rev-vdW-DF2 run on MnO2 (space group Pnnm) finished: DOS within ~0.2 eV of EF = 0.215 states/eV per atom, maximum spin magnetic moment on a single atom = 2.434 Bohr magnetons; vs experiment: MnO2 (P42/mnm): ordered moment = 2.34 μB (for Mn)
DFT-PBEsol run on Li3Zn (space group Fm-3m, #225) finished: DOS within ~0.2 eV of EF = 0.452 states/eV per atom, avg. Fermi velocity vF = 7.453 10⁵ m/s
DFT-PBE run on Rb2Sn2H5Br (space group P4/mmm, #123), at 1 GPa (remark: doubtful) finished: DOS within ~0.2 eV of EF = 0.059 states/eV per atom
DFT-r2SCAN run on Heusler LaAg2In, +1.5% equibiaxial strain in (110) finished: DOS within ~0.2 eV of EF = 0.379 states/eV per atom, avg. Fermi velocity vF = 6.359 10⁵ m/s, E(ε) − E(0) = 2.845 meV per atom, ⟨σ∥⟩ (tension positive) = 1.266 GPa
BLYP run on Pd3Pt3Si2 (space group Pmmm, #47), in the unit cell of Pd3Ni3Si2 finished: DOS within ~0.2 eV of EF = 0.265 states/eV per atom
rev-vdW-DF2 run on Pt3TeSe5 (space group P31m), -3% uniaxial strain along [11-20] finished: DOS within ~0.2 eV of EF = 0.294 states/eV per atom, E(ε) − E(0) = 7.003 meV per atom, tension-positive uniaxial stress = -3.346 GPa
DFT-PBE run on Co3PtSi4 (space group R3, #146), uniaxial strain ∥ [0001]: +2% finished: DOS within ~0.2 eV of EF = 0.441 states/eV per atom, E(ε) − E(0) = 3.345 meV per atom, tension-positive uniaxial stress = 4.604 GPa
DFT-PBEsol run on PdNi3Si2 (space group P-3m1, #164), at 1.5 GPa finished: DOS within ~0.2 eV of EF = 0.552 states/eV per atom
DFT-PBE run on BaLaCo2O6 (space group P4/mmm, #123), AFM, alternating (001) planes finished: DOS within ~0.2 eV of EF = 0.837 states/eV per atom
rev-vdW-DF2 run on PbWS2Se2 (space group P2/m, #10), +1.6% uniaxial deformation along [001], cell otherwise fixed (remark: doubtful) finished: DOS within ~0.2 eV of EF = 0.348 states/eV per atom
DFT-PBEsol run on La2CoO4 (space group I4/mmm, #139), +2% equibiaxial strain in (001) finished: DOS within ~0.2 eV of EF = 0.415 states/eV per atom, spin polarization near the Fermi level = -62.82 %, maximum spin magnetic moment on a single atom = 1.543 Bohr magnetons, ⟨σ∥⟩ (tension positive) = 4.920 GPa; vs experiment: unstrained La2CoO4 (Cmce): ordered moment = 2.9 μB (for Co)
rev-vdW-DF2 run on CuReS2Se2 (space group P3m1, #156) finished: DOS within ~0.2 eV of EF = 0.851 states/eV per atom
DFT-PBE run on AgGaSeTe, 2D sheet finished: DOS within ~0.2 eV of EF = 0.819 states/eV per atom
DFT (LDA) run on Ba2FeCoO6 (space group Fm-3m) finished: DOS within ~0.2 eV of EF = 0.478 states/eV per atom, spin polarization near the Fermi level = -58.93 %, maximum spin magnetic moment on a single atom = 2.550 Bohr magnetons
DFT-r2SCAN run on Ag2Cu3NiAl2 (space group R3m, #160), at 3 GPa finished: DOS within ~0.2 eV of EF = 0.300 states/eV per atom
DFT-PBEsol run on KCuH3 (space group Pm-3m, #221), in the unit cell of KCrH3 (remark: doubtful) finished: DOS within ~0.2 eV of EF = 0.156 states/eV per atom
DFT (LDA) run on TlNbCGe (space group R3m, #160) finished: DOS within ~0.2 eV of EF = 0.410 states/eV per atom, avg. Fermi velocity vF = 5.761 10⁵ m/s
DFT-PBEsol run on SrAgNiP2 (space group I-4m2) finished: DOS within ~0.2 eV of EF = 0.297 states/eV per atom
DFT-PBE run on MnFe4 (space group I4/mmm), -2% biaxial strain in the (001) plane (remark: doubtful) finished: DOS within ~0.2 eV of EF = 1.240 states/eV per atom, spin polarization near the Fermi level = -2.42 %, maximum spin magnetic moment on a single atom = 1.602 Bohr magnetons, E(ε) − E(0) = 41.13 meV per atom, ⟨σ∥⟩ (tension positive) = -11.05 GPa
DFT-r2SCAN run on Mn2Co4HgGe (space group R-3m) finished: DOS within ~0.2 eV of EF = 0.635 states/eV per atom, spin polarization near the Fermi level = -20.57 %, maximum spin magnetic moment on a single atom = 3.296 Bohr magnetons
DFT-PBEsol run on TiVSi4 (space group F222) finished: DOS within ~0.2 eV of EF = 0.327 states/eV per atom
DFT-r2SCAN run on MnBO3 (space group R-3c, #167) finished: DOS within ~0.2 eV of EF = 0.228 states/eV per atom, spin polarization near the Fermi level = 100 %, maximum spin magnetic moment on a single atom = 3.897 Bohr magnetons
DFT (LDA) run on Fe7Ru (space group Im-3m, #229) finished: DOS within ~0.2 eV of EF = 1.222 states/eV per atom, spin polarization near the Fermi level = 22.62 %, maximum spin magnetic moment on a single atom = 2.019 Bohr magnetons
r²SCAN+D4 run on copper(I) gallium oxide (CuGaO2) (space group P3m1, #156), at 2 GPa (remark: doubtful: the average over energy may be far from the value at the Fermi level itself, and can even change the other way) finished: DOS within ~0.2 eV of EF = 0.338 states/eV per atom
DFT (LDA) run on TaCu (space group P4/nmm, #129) finished: DOS within ~0.2 eV of EF = 0.928 states/eV per atom, avg. Fermi velocity vF = 3.092 10⁵ m/s
DFT-PBEsol run on PbZr2CGe2 (space group I-4m2, #119) (remark: doubtful) finished: DOS within ~0.2 eV of EF = 0.474 states/eV per atom
DFT-r2SCAN run on RuNi3Ge4 (space group Pm, #6), uniaxial strain ∥ [001]: +2.4% finished: DOS within ~0.2 eV of EF = 0.252 states/eV per atom
PBE+D3(BJ) run on TaMoSe4 (space group P-6m2, #187), uniaxial strain ∥ [1-100]: -1.2% finished: DOS within ~0.2 eV of EF = 0.438 states/eV per atom, E(ε) − E(0) = 1.465 meV per atom, tension-positive uniaxial stress = -1.883 GPa
DFT-PBE run on ZnSnPAs (space group R3m, #160) finished: DOS within ~0.2 eV of EF = 0.120 states/eV per atom
DFT-PBEsol run on ZrV2IrSi4 (space group Pm, #6), in the unit cell of ZrTa2IrSi4 finished: DOS within ~0.2 eV of EF = 0.707 states/eV per atom
optB88-vdW run on MoHfS4 (space group P-6m2, #187), in the unit cell of MoReS4 finished: DOS within ~0.2 eV of EF = 0.145 states/eV per atom
DFT-PBE run on W2CoNi (space group Fm-3m, #225), at 6 GPa (remark: doubtful) finished: DOS within ~0.2 eV of EF = 1.517 states/eV per atom, avg. Fermi velocity vF = 2.933 10⁵ m/s